{"compound": "ZnSnO3", "space_group": "R32, rhombohedral", "system": "R32 starting configuration", "method": "SevenNet-l3i5 (machine-learned potential)", "lowest optical phonon at the zone centre (negative if imaginary) [cm⁻¹]": 80.33}
{"compound": "In2Al4As4BiP", "space_group": "P3m1", "system": "at 1.5 GPa", "method": "r2SCAN+SOC", "density of states within about 0.4 eV of the Fermi level [states/eV per atom]": 0.125}
{"compound": "ZnSnN2", "space_group": "P21/c, monoclinic", "method": "r2SCAN", "shortest distance from Sn to another atom [Å]": 2.040}
{"compound": "Pt3Pb2TeS", "space_group": "R3m", "system": "-1% uniaxial strain along [0001]", "method": "PBE", "volume [Å³/atom]": 24}
{"compound": "ordered In0.25Al0.75P", "space_group": "R3m, rhombohedral", "system": "+1.5% isotropic strain within the (10-10) plane", "method": "PBE", "volume [Å³/atom]": 23}
{"compound": "ordered Mg0.4Cd0.6Se0.2Te0.8", "space_group": "Cm, monoclinic", "system": "uniaxially strained by +3% along [010]", "method": "PET-OMat-S (machine-learned potential)", "volume [Å³/atom]": 34}
{"compound": "ordered AlIn0.5Ga0.5O3", "space_group": "R3, rhombohedral", "system": "-2% isotropic strain within the (0001) plane", "method": "PBE", "volume [Å³/atom]": 10}
{"compound": "Li6Mn5O12", "space_group": "C2, monoclinic", "method": "PBE+U", "magnetic moment [μB/atom]": 0.7}
{"compound": "wurtzite AlP", "space_group": "P63mc", "system": "+2% uniaxial strain along [11-20]", "method": "PBE", "volume [Å³/atom]": 21}
{"compound": "Ta2O5", "space_group": "Cmmm, orthorhombic", "system": "-1.6% isotropic strain within the (001) plane", "method": "SCAN", "computed band gap [eV]": 2.6, "observed": "unstrained Ta2O5 (phase not stated): band gap 3.9 eV"}
{"compound": "Cd6Se3TeS2", "space_group": "P2, monoclinic", "method": "PBEsol", "formation energy [eV/atom]": -0.5}
{"compound": "ordered ScAl0.5Ga0.5As2", "space_group": "P4/mmm, tetragonal", "method": "PBE+SOC", "density of states within about 0.2 eV of the Fermi level [states/eV per atom]": 0.332}
{"compound": "GeSi5", "space_group": "I-4m2, tetragonal", "system": "-2.25% isotropic strain within the (001) plane", "method": "LDA", "computed band gap [eV]": 0.2}
{"compound": "W2MoTe2SSe3", "system": "ultrathin sheet, strained -1.5% along both in-plane axes", "method": "PBE", "energy relative to the unstrained cell [meV/atom]": 6.386, "mean in-plane stress, positive in tension [N/m]": -2.075}
{"compound": "ZrGeO4", "space_group": "I-4m2, tetragonal", "method": "revTPSS", "electron effective mass [m_e]": 0.58}
{"compound": "Hf2CSn MAX phase", "method": "PET-MAD-S 1.6 (machine-learned potential)", "lowest optical phonon at the zone centre (negative if imaginary) [cm⁻¹]": 53.49}
{"compound": "ordered Ge0.25Si0.75O2", "space_group": "P321, trigonal", "system": "P321 configuration, 12% heteroatomic pairs", "method": "PBE", "energy relative to the P3 order [meV/atom]": -4.958}
{"compound": "Sb2Te3", "space_group": "R-3m, rhombohedral", "system": "-1% isotropic strain within the (0001) plane", "method": "PBE+D3(BJ)", "remark": "without LO-TO splitting", "highest zone-center phonon [cm-1]": 171, "observed": "unstrained Sb2Te3 (rhombohedral, R-3m): highest zone-centre phonon 165 cm⁻¹ (Raman spectroscopy)"}
{"compound": "Hg3Bi2", "space_group": "Pn-3m, cubic", "system": "cell parameters taken from Sn3Bi2", "method": "LDA", "remark": "doubtful", "density of states within about 0.2 eV of the Fermi level [states/eV per atom]": 0.615}
{"compound": "CuMnO2", "space_group": "P-1", "system": "at 2.5 GPa", "method": "HSE06", "largest spin moment on one atom [μB]": 3.735, "observed": "CuMnO2 (triclinic low-temperature crednerite (C-1 setting), P-1) at ambient pressure: ordered moment 3.03 μB (for Mn, 4 K, neutron powder diffraction)"}
{"compound": "LaYO3", "space_group": "P3m1", "method": "PET-OMAD-S+D3(BJ) (machine-learned potential)", "volume [Å³/atom]": 15}
{"compound": "HfTi3Si4", "space_group": "Pm", "system": "+2% biaxial strain in the (001) plane", "method": "SevenNet-0 (machine-learned potential)", "volume [Å³/atom]": 16}
{"compound": "ordered Pb2ZnSe0.5Te2.5", "space_group": "Pm, monoclinic", "system": "uniaxially strained by -0.5% along [100]", "method": "PBE", "remark": "doubtful", "hole mass (harmonic mean over directions) [m_e]": 0.490}
{"compound": "K5AgSe3", "space_group": "P-62m, hexagonal", "system": "+0.75% isotropic strain within the (0001) plane", "method": "PBE+D3(BJ)", "energy relative to the unstrained cell [meV/atom]": 0.702, "mean in-plane stress, positive in tension [GPa]": 0.415}